Calculated properties

crystal, symmetry, system, functional, remark, result, measured
wurtzite SiGe, P63mc, -0.8% biaxial strain in the (0001) plane, DFT (PBEsol), without LO-TO splitting, highest optical phonon frequency at Γ 411 1/cm, "Si0.5Ge0.5 (diamond-type random alloy, Fd-3m): highest zone-centre phonon 490 cm⁻¹ (film, 300 K, Raman scattering)"
layered Li2MnO3, C2/m, -, PBE+U, doubtful, electron effective mass m* 3.07 m0, -